Simulation summary

- tetragonal Sr2Mn2OTe2F2 (I4/mmm), uniaxial strain ∥ [110]: -0.5%: HSE06 magnetic moment per atom 0.00 μB/atom
- CdZn3S3Te (Cm), -1.5% uniaxial strain along [100]: revPBE0 (remark: without LO-TO splitting) ω_max(Γ) 300 cm^-1
- cubic LiVCoAl (F-43m): PBEsol Voigt-Reuss-Hill Poisson ratio ν_VRH 0.236, polycrystalline longitudinal sound velocity 7.390 km/s, aggregate shear-wave velocity V_S 4.346 km/s, θ_D^el 633.3 K
- orthorhombic In3AlSb3As (Pmm2): HSE06 Sb–neighbour distance averaged over the 4 closest atoms 2.787 Å
- tetragonal NaNbO3 (P4mm): PBEsol theoretical band gap 1.69 eV; vs measured: NaNbO3 (Pbcm): band gap 3.4 eV (approximate typical value)
- rhombohedral ordered Sn0.5Si0.125Ge0.375 (R3m): r2SCAN+rVV10+SOC (remark: doubtful: it includes the strain energy of another functional's geometry) formation energy from the elements 0.11 eV atom⁻¹
- kesterite Cu2ZnSnSe4 (I-4), shear strain of +4.5% between the [110] and [001] directions: PBEsol theoretical band gap 0.00 eV; vs measured: unstrained Cu2ZnSnSe4 (tetragonal (kesterite or stannite), I-4): band gap 0.93 eV (300 K, spectroscopic ellipsometry)
- YHfNi4Ga2 (P-6m2): HISS+SOC density of electronic states g(E) within roughly 0.2 eV on either side of the Fermi level 0.500 states/eV per atom
- monoclinic ZnN6 (P21/c), uniaxial strain ∥ [010]: -1.5%: rVV10 volume 13.8 A^3/atom
- orthorhombic MgHgZnS3 (Imm2): PET-OMAD-S (machine-learned potential) formation energy from the elements -0.80 eV atom⁻¹
- tetragonal Cs5AuSOSe (P4mm): WC (remark: doubtful: it includes the strain energy of another functional's geometry) formation energy from the elements -0.99 eV atom⁻¹
- Ruddlesden-Popper Ba2SnO4 (I4/mmm): SCAN+rVV10 theoretical band gap 3.32 eV
- rhombohedral Co2Ag3 (R-3m): HSE06 (remark: doubtful: it relaxed to a cell whose proportions differ from the given one's by over 8%) magnetic moment per atom 0.77 μB/atom
- hexagonal LaSH (P63/mmc): rev-vdW-DF2+U (remark: doubtful) directionally averaged hole effective mass (harmonic mean) 1.123 mₑ
- tetragonal Ca3SbBr2Cl (P4/mmm): r2SCAN+D3(BJ) mean high-frequency relative permittivity 4.459, directionally averaged long-wavelength refractive index 2.112, birefringence Δn (n_e − n_o) 0.042
- tetragonal YInGa2N4 (I-4), (001)-plane biaxial strain: -3.6%: r2SCAN theoretical lowest direct band-gap energy E_dir 2.030 eV